{"compound": "Pt4Pb7Sb", "space_group": "R3", "method": "DFT (PBE)", "volume [Å³ per atom]": 26}
{"compound": "silicon dioxide (SiO2)", "space_group": "P3_221", "system": "pressurized to 9 GPa", "measured": "SiO2 (P3121) at ambient pressure: volume = 12.56 Å³/atom (diffraction)", "method": "DFT (PBEsol)", "volume [Å³ per atom]": 11}
{"compound": "ordered Hf0.75Zr0.25O2", "space_group": "P-4m2", "system": "+1% [100] uniaxial strain", "method": "DFT (PBE)", "volume [Å³ per atom]": 11}
{"compound": "B20 PtAl", "space_group": "P2_13", "method": "optB88-vdW", "volume [Å³ per atom]": 15}
{"compound": "MgCdSSe", "space_group": "R3m", "system": "+2.4% [0001] uniaxial strain", "method": "DFT (PBEsol)", "volume [Å³ per atom]": 26}
{"compound": "LiCuO2", "space_group": "P3m1", "method": "MACE-MPA-0 (machine-learned potential)", "volume [Å³ per atom]": 10}
{"compound": "NbMoS2Se2", "space_group": "P3m1", "method": "PBE+D3(BJ)", "volume [Å³ per atom]": 19}
{"compound": "Rb2CsScF6", "space_group": "I4/m", "method": "DFT-LDA", "volume [Å³ per atom]": 19}
{"compound": "ordered Mg0.5Cd0.5Te", "space_group": "P3m1", "method": "SevenNet-l3i5 (machine-learned potential)", "volume [Å³ per atom]": 36}
{"compound": "CuPt-ordered Ga2PAs", "space_group": "R3m", "method": "DFT (PBE)", "volume [Å³ per atom]": 22}
{"compound": "Co2NiIn", "space_group": "I4/mmm", "system": "-1.2% biaxial strain in the (001) plane", "method": "rVV10", "volume [Å³ per atom]": 13}
{"compound": "TiPtS4", "space_group": "P-3m1", "method": "rev-vdW-DF2", "volume [Å³ per atom]": 19}